Calculations on zinc-blende NbN with GGA-PBEsol yield a formation energy of -0.9 eV atom⁻¹. Experimentally, NbN (phase not stated) has a formation enthalpy of -246.7 kJ/mol (298 K).

Calculations on the cerium hafnium nitride CeHfN2 [P4/mmm] with PET-OMat-S (machine-learned potential) (remark: without LO-TO splitting) yield a highest-frequency Γ mode without LO–TO splitting of 449 1/cm.

With GGA-PBEsol, we obtain for the hafnium zirconium selenide Hf3ZrSe8 [P-42m] a CBM effective mass of 0.34 mₑ.

Calculations on the barium zirconium titanium selenide Ba2ZrTiSe6 [Pmm2] with GGA-PBE yield a longest center-to-vertex distance in the Zr coordination polyhedron of 2.714 Å.

With r2SCAN meta-GGA, we obtain for the indium copper oxide In3Cu5O4 [Cm] (at 5 GPa) a longest center-to-vertex distance in the Cu coordination polyhedron of 1.870 Å and a change in cell volume of -5.784 %.

With PET-OMat-S (machine-learned potential), we obtain for In5PAs4 [I-4m2] a formation energy of -0.2 eV atom⁻¹.

Calculations on the magnesium tin nitride MgSnN2 [P3m1] (at 8 GPa) with HSE06 hybrid DFT yield a calculated E_g of 1.0 eV. In the lab, MgSnN2 (alloy, Fm-3m) at ambient pressure shows a band gap of 2.3 eV.

Calculations on CsRbAgInF6 [F-43m] with GGA-PBEsol yield a mean atomic volume of 18 Å^3/atom.

With RPBE, we obtain for the Mn-Fe-Co-Ni compound MnFe2CoNi8 [Pmm2] (-2.4% uniaxial strain along [010]) a N(E) within ~0.4 eV of E_F of 0.800 states/eV per atom, a spin polarisation near the Fermi level of -42.61 % and a largest local magnetic moment (spin contribution) of 3.373 μ_B.

Calculations on MgZnSiO4 [C2/m] (-3% uniaxial strain along [010]) with r2SCAN meta-GGA (remark: doubtful) yield a hole effective mass m_h* harmonically averaged over directions of 1.571 mₑ.

Calculations on the copper indium aluminum oxide Cu2InAlO4 [P2/m] with PW91 yield a CBM effective mass of 0.50 mₑ.

Calculations on rhombohedral Ba2BiTaO6 (-1% biaxial strain in the (0001) plane) with GGA-PBEsol yield a hole effective mass m_h* harmonically averaged over directions of 0.395 mₑ, a strain energy per atom of 2.416 meV atom⁻¹ and an average in-plane normal stress (+ tensile, − compressive) of -2.305 GPa.